Simulation summary

Compound & Symmetry & Case & Method & Remark & Maximum zone-center phonon frequency (no LO-TO splitting) [cm-1] & experiment \\
\hline
ilmenite LiNbO3 & - & +2% biaxial strain in the (11-20) plane, other dimensions held & DFT-PBEsol & without LO-TO splitting & 765 & unstrained LiNbO3 (R-3): highest zone-centre phonon 738 cm⁻¹ (powder, Raman scattering) \\
MgAcGeBr & R-3m & at 0.5 GPa & r2SCAN+D3(BJ) & without LO-TO splitting & 283 & - \\
Mg3Pt2Cu & Cmmm & - & PET-OMat-S (machine-learned potential) & without LO-TO splitting & 312 & - \\
IrAlS & Pmn21 & - & PET-OMat-S (machine-learned potential) & without LO-TO splitting & 449 & - \\
Pb3MgSe2Te2 & R3m & +2% biaxial strain in the (10-10) plane, other dimensions held & DFT-PBEsol & without LO-TO splitting & 202 & - \\
Cd3Pt4Al & I4/mmm & - & DFT-r2SCAN & without LO-TO splitting & 249 & - \\
Ga2AlBSb4 & P-42m & - & PET-OMAD-S (machine-learned potential) & without LO-TO splitting & 469 & - \\
TiSi4C5 & R3m & - & DFT-PBEsol & without LO-TO splitting & 882 & - \\